Calculated properties

| Crystal | Symmetry | experiment | Method | Cell volume per atom [A^3/atom] |
|---|---|---|---|---|
| SnAlAsO₆ | P312 | - | r²SCAN | 10 |
| α-Bi₂O₅Se | - | volume 15.91 Å³/atom (293 K, diffraction) | HSE06 | 17 |
| SiSe | Cmcm | - | vdW-DF-cx | 24 |
| ZrSnTe | P4/nmm | - | rev-vdW-DF2 | 24 |
| TcYSi | P4/nmm | - | PBEsol | 19 |
| monoclinic ThC₂ | - | volume 14.69 Å³/atom (diffraction) | vdW-DF3-opt2 | 15 |
| Ag₃SbSe₄ | Pmn2₁ | - | r²SCAN+rVV10 | 26 |
| YB₃O₆ | Ibam | - | r²SCAN+rVV10 | 10 |
| VNaO₃ | Cm | VNaO3 (Cc): volume 13.74 Å³/atom (diffraction) | r²SCAN | 12 |
| AgBiSCl2 | Cmcm | volume 24.02 Å³/atom (diffraction) | r²SCAN+D4 | 24 |
| LuTe | P-6m2 | LuTe (Fm-3m): volume 26.48 Å³/atom (diffraction) | r²SCAN | 28 |
| K₂TeI₆ | P2₁/c | - | r²SCAN+rVV10 | 41 |
| Ni₃MgH | Pm-3m | - | r²SCAN | 10 |
| CaMn2AsP | P21/m | - | r²SCAN+rVV10 | 20 |
| NbLiF₆ | R-3 | - | r²SCAN+rVV10 | 12 |
| Be₃Pd₂Ru₂ | I4/mmm | - | r²SCAN | 11 |
| KAlF4 | P4/mbm | volume 13.06 Å³/atom (diffraction) | r²SCAN+rVV10 | 13 |
| Sc2NiCu | Fm-3m | - | PBE | 17 |
| WMo2Te6 | P-6m2 | - | HSE06+D3 | 24 |
| ThRhAlSi | Cmcm | - | r²SCAN | 19 |
| Bi₂Pt₂Li₃ | P-4m2 | - | r²SCAN+rVV10 | 19 |
| SnMgTeO₆ | P312 | - | PBE | 11 |
| AgNa₂Sb | Cmcm | volume 26.50 Å³/atom (diffraction) | r²SCAN+rVV10 | 26 |
| CaGaGeH | P3m1 | volume 17.90 Å³/atom (diffraction) | PBE | 18 |